| Compound | Symmetry | Case | Theory | Minimum direct gap from r²SCAN-based G₀W₀ [eV] | Difference between the direct and fundamental band gaps (G0W0 from r2SCAN) [eV] | experiment |
|---|---|---|---|---|---|---|
| tetragonal GaAl4As5 | #82 | start: r²SCAN | G₀W₀@r2SCAN | 2.91 | 0.51 | - |
| monoclinic Li3Ti4Pd2Pt2In3Sn | #8 | start: r²SCAN | G₀W₀@r2SCAN | 0.88 | 0.06 | - |
| tetragonal Cd2GeSiP4 | #82 | start: r²SCAN | G₀W₀@r2SCAN | 2.21 | 0.05 | - |
| cubic Sc2Pt2BiSb | #216 | start: r²SCAN | G₀W₀@r2SCAN | 0.19 | 0.00 | - |
| hexagonal NaNbO2 | #194 | - | G₀W₀@r2SCAN | 2.45 | 0.12 | - |
| α-sodium aluminum dioxide | - | - | G₀W₀@r2SCAN | 8.52 | 0.00 | - |
| chalcopyrite GaAlAs2 | - | start: r²SCAN | G₀W₀@r2SCAN | 2.29 | 0.00 | - |
| KTP-type potassium germanyl phosphate | - | - | G₀W₀@r2SCAN | 6.96 | 0.00 | - |
| cubic SiBC2 | #216 | - | G₀W₀@r2SCAN | 3.62 | 0.17 | - |
| 1T-platinum disulphide | #164 | start: r²SCAN | G₀W₀@r2SCAN | 1.26 | 0.48 | - |
| orthorhombic ZnSiN2 | Pna21 | - | G₀W₀@r2SCAN | 5.55 | 0.32 | - |
| GaN | I432 | - | G₀W₀@r2SCAN | 2.98 | 0.00 | GaN (2H, P63mc): band gap 3.4 eV |
| monoclinic molybdic anhydride (MoO3) | #13 | start: r²SCAN | G₀W₀@r2SCAN | 3.43 | 0.03 | MoO3 (orthorhombic alpha-MoO3, Pnma): smallest direct gap 3.2 eV (nanostructure, diffuse reflectance spectroscopy) |
| alpha-ZnP2O6 | C2/c | start: r²SCAN | G₀W₀@r2SCAN | 8.64 | 0.09 | - |
| triclinic Cs4Te3S3 | #1 | start: r²SCAN | G₀W₀@r2SCAN | 2.29 | 0.00 | - |
| cubic beryllium telluride (BeTe) | #216 | start: r²SCAN | G₀W₀@r2SCAN | 5.06 | 1.83 | smallest direct gap 4.1 eV (298 K) |